Simulation summary

Compound  Space group  System  Functional  Cell volume per atom [Å3/atom]  experiment
tetragonal Pb2Cs2Cl3Br3  P-4m2  -  DFT (r2SCAN)  39.3  -
tetragonal NaLiO  P4/nmm  under biaxial strain of -0.8% in the (001) plane  DFT (PBEsol)  10.0  -
rock-salt TiN  Fm-3m  -  DFT-LDA  9.1  volume = 9.51 Å³/atom (diffraction)
wurtzite H4NF  -  -  DFT-LDA  9.6  volume = 10.17 Å³/atom (diffraction)
tetragonal Cd2SeS  P-4m2  under biaxial strain of -0.75% in the (001) plane  SevenNet-0 (machine-learned potential)  27.9  -
orthorhombic AlInFe2Sc4  Pmmm  -  PET-OMat-S (machine-learned potential)  18.1  -
tetragonal HfSi4C3Ge2  I-4m2  uniaxial [001] strain of -1%  PET-OMat-S (machine-learned potential)  15.4  -
tetragonal Pt2Fe3  P4/mmm  -  SevenNet-l3i5 (machine-learned potential)  13.5  -